We ran MACE-MPA-0 (machine-learned potential) on Mn2HfTeO8 (Cmmm) (remark: doubtful: it relaxed to a cell whose proportions differ from the given one's by over 8%) and found that its compression modulus is 147 GPa.
When TiVSn2S8 (titanium vanadium tin sulfide) (P-3m1) is calculated with MS0, the DOS within ~0.4 eV of EF is 0.207 states/eV per atom, the degree of spin polarisation around EF is 67.67 % and the maximum spin magnetic moment on a single atom is 1.338 μB.
When a 2D slab of NbMoS4 (niobium molybdenum sulfide) is calculated with PBEsol, the formation energy per atom is -1.04 eV/atom.
We ran r2SCAN on intermetallic Ti4AuAl3 (P4/mmm) and found that its formation energy per atom is -0.45 eV/atom.
We ran HSE06 on CaB6 (calcium boride) (Pm-3m) (lattice fixed to that of BaB6) (remark: doubtful) and found that its computed energy band gap is 0.70 eV. In the lab, unstrained CaB6 (Pm-3m) shows a band gap of 1.0 eV (at X point, approximate, ARPES).
We ran PBEsol on intermetallic MgCo2In (P4/mmm) and found that its DOS within ~0.2 eV of EF is 0.971 states/eV per atom, its avg. Fermi velocity vF is 2.481 10⁵ m/s, its polycrystalline shear modulus in the Voigt-Reuss-Hill approximation is 76.32 GPa, its Young's modulus (Voigt–Reuss–Hill average) is 192.5 GPa, its c11 is 250.7 GPa and its c12 is 46.48 GPa.
When L10 CoPt (P4/mmm) is calculated with WC, the DOS within ~0.2 eV of EF is 1.084 states/eV per atom, the avg. Fermi velocity vF is 3.874 10⁵ m/s, the degree of spin polarisation around EF is -61.91 % and the maximum spin magnetic moment on a single atom is 1.804 μB. In experiments on it, the ordered moment is 1.7 μB (for Co, on a powder).
We ran SCAN on Cs2LaRuO6 (cesium lanthanum ruthenium oxide) (Fm-3m) and found that its volume is 16.2 Å^3/atom.
We ran HSE06+D3(BJ) on C5FeO5 (C2/c) and found that its computed Eg^dir is 4.904 eV.
We ran HSE06 on Al5Sb3Se3 (Pmm2) and found that its formation energy per atom is -0.57 eV/atom.
We ran rev-vdW-DF2 on Li (I4/mmm) and found that its volume is 20.2 Å^3/atom. As measured, Li (Im-3m) has a volume of 21.61 Å³/atom (293 K, diffraction).
We ran LDA on CaNiCl6 (R-3) and found that its formation energy per atom is -1.30 eV/atom.